Simulation summary

Calculations on Ga2AlB3N6 in R3 (at 6 GPa) with HSE06@PBE yield a computed Eg^dir of 2.581 eV.

With GW (G0W0@PBE), we obtain for KScF4 (potassium tetrafluoroscandate) in I-4m2, No. 119 a computed Eg^dir of 10.37 eV.

With GFN1-xTB (tight binding), we obtain for SnSi5Ge6 in Cm, No. 8 a computed Eg^dir of 0.570 eV.

With DFT-HSE06, we obtain for SrPbAsI in Pmm2, No. 25 a computed Eg^dir of 1.635 eV.

Calculations on ordered Na2S0.5Se0.5 in P4/mmm, No. 123 ((001) in-plane biaxial strain of -2%) with PBE0@PBE yield a computed Eg^dir of 3.934 eV.

With GLLB-SC, we obtain for Y2HfTiO7 in Cm a computed Eg^dir of 6.921 eV.

Calculations on SnZrSi2O8 in Amm2 (at 1.5 GPa) with HSE06@PBE yield a computed Eg^dir of 4.833 eV.

Calculations on Ge3Si3N8 in Pm (+1% biaxial strain in the (010) plane) with HSE06@PBE yield a computed Eg^dir of 4.672 eV.

Calculations on YScGa2N4 in Cm, No. 8 with DFT-r2SCAN yield a computed Eg^dir of 1.748 eV.

With DFT (LDA), we obtain for Be4Se3S in P-43m (-3% biaxial strain in the (111) plane) a computed Eg^dir of 2.316 eV.

Calculations on ZrO2 (zirconia) in Fm-3m, No. 225 (using the CeO2 cell parameters) with revPBE yield a computed Eg^dir of 3.048 eV. When unstrained ZrO2 (monoclinic, P21/c) is measured, the smallest direct gap is 5.3 eV (electron energy loss spectroscopy).

With DFT-PBEsol, we obtain for PbHgS2 in P3m1, No. 156 a computed Eg^dir of 0.720 eV.

With HSE06@PBE, we obtain for ordered ZnSe0.5Te0.5 in P3m1, No. 156 ((11-20) in-plane biaxial strain of -0.75%) a computed Eg^dir of 1.212 eV. When unstrained ZnSe0.5Te0.5 (alloy, F-43m) is measured, the band gap is 2.3 eV.

Calculations on SnCSi2O8 in P3m1 (at 1.5 GPa) with DFT-PBEsol yield a computed Eg^dir of 2.788 eV.

Calculations on ordered Sn0.25Ge0.75Se0.5S0.5 in Pm, No. 6 ((001) in-plane biaxial strain of +3%) with HSE06@PBE yield a computed Eg^dir of 1.630 eV.

Calculations on PbSn4Se5 in I4/mmm (-1.6% biaxial strain in the (001) plane) with LAK yield a computed Eg^dir of 0.287 eV.

Calculations on KLaHf2O6 in I-42m with SCAN yield a computed Eg^dir of 4.561 eV.

Calculations on wurtzite boron nitride ((10-10) in-plane biaxial strain of +1%) with GW (G0W0@PBE) yield a computed Eg^dir of 10.11 eV. In experiments on BN (hexagonal (layered), P63/mmc), the smallest direct gap is 6.42 eV (film, 300 K, photocurrent excitation spectroscopy).

Calculations on cubic perovskite CsHgF3 in Pm-3m, No. 221 ((001) in-plane biaxial strain of +1.2%) with HSE06@PBE yield a computed Eg^dir of 4.924 eV.

With DFT-PBE, we obtain for SrAl2ZrO6 in P4/mmm, No. 123 a computed Eg^dir of 2.335 eV.

With PBE+D4, we obtain for ordered In0.5Ga0.5S0.25Se0.75 in P3m1, No. 156 (+0.5% uniaxial deformation along [1-100]) a computed Eg^dir of 0.356 eV.

With PBE0, we obtain for TiSi3O8 in C2/m, No. 12 a computed Eg^dir of 4.365 eV.

Calculations on NaMgHBr2 in Pmmm, No. 47 (at p = 1 GPa) with DFT-r2SCAN yield a computed Eg^dir of 4.824 eV.

With DFT-r2SCAN, we obtain for LiBiV4O12 in P-1 (at 5 GPa) a computed Eg^dir of 1.589 eV.

With DFT-HSE06, we obtain for AgInCl4 in C2/m, No. 12 ((100) in-plane biaxial strain of -0.75%) a computed Eg^dir of 2.787 eV.

Calculations on a sheet of Sc6SSe4Te4 with DFT (LDA) yield a computed Eg^dir of 1.070 eV.

With DFT (LDA), we obtain for ordered MoS0.25Se1.75 in P3m1, No. 156 ((0001) in-plane biaxial strain of -3.6%) a computed Eg^dir of 1.202 eV.

With HSE06+D3(BJ), we obtain for ordered Ga0.5Al1.5S3 in R3, No. 146 (+1.6% (0001) biaxial strain, out-of-plane dimension fixed) a computed Eg^dir of 2.890 eV.

With GFN1-xTB (tight binding), we obtain for ordered Ge0.5Si2.5N4 in I-4, No. 82 ((001) in-plane biaxial strain of -1.5%) a computed Eg^dir of 4.944 eV.

Calculations on Pb2ZnSeTe2 in P3m1, No. 156 (at p = 1.5 GPa) with DFT-PBE (remark: doubtful: the gap is so narrow that the bands may be crossed or inverted) yield a computed Eg^dir of 0.869 eV.

With DFT-HSE06, we obtain for LuScO3 (lutetium scandate) in R3m, No. 160 a computed Eg^dir of 5.265 eV.

With DFT (LDA), we obtain for PtBrCl in Cc (+1.5% biaxial strain in the (010) plane) a computed Eg^dir of 1.042 eV.